ZrC (P63/mmc, No. 194) / DFT-r2SCAN / density 6.573 g/cm³ / mean distance to the nearest neighbour 2.354 Å / lattice constant a 3.366 Å / lattice constant c 5.317 Å / shortest distance from Zr to another atom 2.354 Å [expt.: ZrC (Fm-3m): density 6730 kg/m³, or 6.73 g/cm³]
BaBi2Pb (P4/mmm, No. 123) / DFT-PBEsol / elastic constant C33 66.95 GPa / elastic constant C44 27.10 GPa / Poisson's ratio (Hill average) 0.304 / longitudinal speed of sound in a polycrystal 2.645 km/s / transverse speed of sound in a polycrystal 1.404 km/s / elastic Debye temperature 146.7 K
Hf2ZrTiSi4 (Pm, No. 6), ε_biax = +4.5% in the (001) plane, all other strains zero / DFT-r2SCAN / mean distance to the nearest neighbour 2.642 Å / shortest distance from Ti to its first shell of neighbours 2.692 Å / longest distance from Ti to its first shell of neighbours 2.895 Å
α-quartz SiO2 (P3221), -4.5% biaxial strain in the (0001) plane, other dimensions held / GLLB-SC / calculated smallest direct gap 10.15 eV [expt.: unstrained SiO2 (P42/mnm): optical gap 8.75 eV (single crystal, 290 K, optical absorption threshold)]
YSc3InN5 (R3m, No. 160) / DFT-r2SCAN / volume 12.3 Å³ per atom
RuCu2Al3 (Fmm2) / revTPSS (remark: doubtful: it includes the strain energy of another functional's geometry) / formation energy -0.17 eV per atom
SbB2As3 (P-6m2, No. 187) / PBE+D3(BJ) / density 4.907 g/cm³ / mean distance to the nearest neighbour 2.201 Å / lattice constant a 3.442 Å / lattice constant c 24.29 Å / mean distance from the Sb site to its first shell of neighbours 2.627 Å
Ru3Ir (Imm2), +1.6% biaxial strain in the (100) plane / CHGNet 0.3.0 (machine-learned potential) / volume 14.2 Å³ per atom